{"compound": "Tl4SnTe3", "space_group": "I4/mcm", "method": "HSE06", "calculated Eg [eV]": 0.22}
{"compound": "Br3 Cl1 K2 Zn1", "space_group": "P21/m", "method": "HSE06", "calculated Eg [eV]": 5.06}
{"compound": "Li2HoSbS4", "space_group": "P2/m", "method": "HSE06", "remark": "4f levels left out", "calculated Eg [eV]": 2.02}
{"compound": "Au2 Ba1 Si1 Te4", "space_group": "I-42m", "method": "HSE06", "calculated Eg [eV]": 0.00}
{"compound": "CsK2TaO4", "space_group": "I-42m", "method": "HSE06", "calculated Eg [eV]": 5.34}
{"compound": "Cs2PdH2", "space_group": "Pnnm", "method": "r2SCAN+rVV10", "calculated Eg [eV]": 1.72}
{"compound": "Br6 Ca1 Cs1 Pm1", "space_group": "P-31c", "method": "HSE06", "remark": "4f levels left out", "calculated Eg [eV]": 5.73}
{"compound": "potassium trivanadate", "space_group": "P21/m", "expt.": "band gap 1.91 eV (powder, diffuse reflectance)", "method": "HSE06", "calculated Eg [eV]": 3.46}
{"compound": "Y7ScO12", "space_group": "C2/c", "method": "HSE06", "calculated Eg [eV]": 5.54}
{"compound": "F7 O1 V3", "space_group": "C2221", "method": "r2SCAN+U", "calculated Eg [eV]": 1.02}
{"compound": "Fe2Ge", "space_group": "P-3m1", "method": "HSE06", "calculated Eg [eV]": 0.00}
{"compound": "CaSb2Te4", "space_group": "R-3m", "method": "HSE06", "calculated Eg [eV]": 0.87}